First-principles data

* rhombohedral Ni4MgO8 (R-3m): r2SCANh volume 10.3 Å³/atom
* cubic BiTh (Fm-3m): r²SCAN volume 34.2 Å³/atom
* monoclinic Sn2In2Rh3 (C2/m): r²SCAN volume 20.0 Å³/atom
* lithium tungsten oxide(IV): r²SCAN volume 10.3 Å³/atom; vs measured: volume = 10.36 Å³/atom (diffraction)
* rhombohedral InScTe3 (R3m): r2SCAN+rVV10 volume 33.0 Å³/atom
* half-Heusler CdLiAs: r²SCAN volume 20.6 Å³/atom
* inverse spinel nickel aluminum oxide (Imma): r2SCAN+U volume 9.5 Å³/atom
* vulcanite CuTe (Pmmn): r2SCAN+rVV10 volume 22.7 Å³/atom; vs measured: volume = 22.45 Å³/atom (diffraction)
* tetragonal Ta4Ra4O11 (P4/mmm): r²SCAN volume 14.9 Å³/atom
* B2 BeCo: r²SCAN volume 8.5 Å³/atom; vs measured: volume = 8.85 Å³/atom (diffraction)
* Mn2FeGe3 (Cmmm): r²SCAN volume 14.9 Å³/atom
* NaLi2AsO4 (Pmn21): r²SCAN volume 11.4 Å³/atom
* K3TaTe4 (I-43m): r2SCAN+rVV10 volume 37.8 Å³/atom
* tetragonal RhCr8 (I4/mmm): r²SCAN volume 13.2 Å³/atom
* cubic Co21Ta2B6 (Fm-3m): r²SCAN volume 9.8 Å³/atom
* hexagonal SnRhSm (P-62m): r²SCAN volume 21.7 Å³/atom